Compound, Space group, Case, Functional, Remark, Theoretical energy gap [eV], observed
TaCo5 intermetallic, Cmmm, -, WC, -, 0.00, -
C3NbSi3Sn, Pm, -, DFT-PBEsol, -, 0.00, -
ScTiNi4 intermetallic, F-43m, -, DFT (r2SCAN), -, 0.00, -
CrB-type GeY, -, +0.8% biaxial strain in the (001) plane, WC, -, 0.00, "unstrained GeY (Cmcm): band gap = 0 eV (metallic, no gap)"
Zr2Ti2GeSi, P4mm, +1% biaxial strain in the (001) plane, LDA (VWN), -, 0.00, -
V4InC2As, P-6m2, -, DFT (r2SCAN), -, 0.00, -
Cs3Au3P2, R-3m, -, SCAN0, -, 2.63, -
Ti4TaW3Al2 intermetallic, P4mm, -, SCAN, -, 0.00, -
strontium magnesium zinc silicide (SrMgZn2Si2), P-3m1, -, BEEF-vdW, -, 0.00, -
silver aluminum gallium oxide (Ag3AlGa2O6), C2/m, -, PBEsol+D3(BJ), -, 0.33, -
Mg2Cd2ZnTe5, R3m, +1.12% shear strain between [0001] and [1-100], HSE12, -, 2.32, -
Si2GeSn, R3m, "+2.4% biaxial strain in the (0001) plane, other dimensions held", r2SCAN+rVV10, doubtful: the gap is so narrow that the bands may be crossed or inverted, 0.03, -
ordered AlP0.5As0.25Sb0.25, P3m1, -, M06-2X, -, 3.10, -
AsLa6P3Se2, C2, -, HSEsol+SOC, -, 0.00, -
Sr2Cu2In intermetallic, Immm, -, rSCAN, -, 0.00, -
C3GeSnZr3, Pmm2, -, HLE17, -, 0.00, -
Ge2MoSiTi3W2, Amm2, -, TPSS, -, 0.00, -
ordered Mg0.75Zn0.25S, Cmmm, -, hybrid DFT (HSE06), -, 2.27, -
Mo3S2Se3Te, Cm, -, hybrid DFT (HSE06), -, 1.35, -
tantalum vanadium carbide (Ta3VC4), Pm-3m, -, HISS, -, 0.00, -
AuLaO2, R-3m, -, DFT-PBEsol, -, 2.40, -
magnesium zinc sulfide (MgZn2S3), I-4m2, -, hybrid DFT (HSE06), -, 3.68, -
Ge2MnSe4, R-3m, at 3 GPa, HSE12s, -, 0.00, -
Cu2ZnPbSe4, I-4, at 2 GPa, DFT (r2SCAN), -, 0.00, -
ordered In0.5Al0.5P, Pmm2, -, hybrid DFT (HSE06), -, 2.19, "In0.5Al0.5P (zincblende random alloy, F-43m): smallest direct gap = 2.6 eV (film, low-temperature optical absorption)"
ordered KNa0.5Li0.5S0.5Se0.5, Pmm2, -1% biaxial strain in the (100) plane, WC, -, 2.50, -
Zn2InGa3O8, R-3m, -, DFT-PBEsol, -, 1.99, -
zirconium tantalum boride (ZrTa3B4), Pmm2, -, hybrid DFT (HSE06), -, 0.00, -
GaKS3SeSn, P1, -, hybrid DFT (HSE06), -, 3.09, -
MoAu3 intermetallic, P63/mmc, -, hybrid DFT (HSE06), -, 0.00, -
NbW2Mo9 intermetallic, Immm, "+1.5% biaxial strain in the (010) plane, other dimensions held", hybrid DFT (HSE06), -, 0.00, -
ScAl5N6, P-4m2, "+1.6% biaxial strain in the (110) plane, other dimensions held", DD-RSH-CAM, -, 4.57, -